NiSiGe in F-43m, in the unit cell of NiAlGe
functional: r2SCAN
magnetic moment: 0.00 μ_B/atom

BaMnWO<sub>6</sub> in P312, under uniaxial strain of -2% in the [11-20] direction
functional: PBEsol
magnetic moment: 0.33 μ_B/atom

Ta2NbVS8 in Pmm2
functional: LDA
magnetic moment: 0.00 μ_B/atom

Cs<sub>2</sub>PuCl<sub>6</sub> in P-3m1, +0.8% biaxial strain parallel to (11-20)
functional: PBE0
magnetic moment: 0.44 μ_B/atom

MnFePd in I4mm
functional: r2SCAN
remark: not the ground state
magnetic moment: 2.42 μ_B/atom

PrNiSi<sub>2</sub> in Amm2
functional: PBEsol
magnetic moment: 0.55 μ_B/atom

Ti<sub>3</sub>Zr in Cmmm, in the unit cell of Sc<sub>3</sub>Zr
functional: LDA (VWN)
magnetic moment: 0.00 μ_B/atom

D019 Fe<sub>3</sub>Sn in P6<sub>3</sub>/mmc, [11-20], [0001] shear strain component = +1.8%
functional: HSE06
magnetic moment: 2.17 μ_B/atom
expt.: unstrained Fe3Sn (P63/mmc): saturation moment per atom 1.7 μB (single crystal, 2 K, SQUID magnetometry)

VFeCoSi in F-43m, in the unit cell of VFeCoGa
functional: optB88-vdW+SOC
magnetic moment: 0.49 μ_B/atom
expt.: VFeCoSi (alloy, Fm-3m): saturation moment per atom 0.525 μB (film, 10 K, saturation magnetisation)

CaReF6 in R-3
functional: HSE06
magnetic moment: 0.38 μ_B/atom

VWSe2Te2 in P3m1
functional: MS-PBEl
magnetic moment: 0.16 μ_B/atom

MoCo5 in P-62m
functional: optB88-vdW
magnetic moment: 0.63 μ_B/atom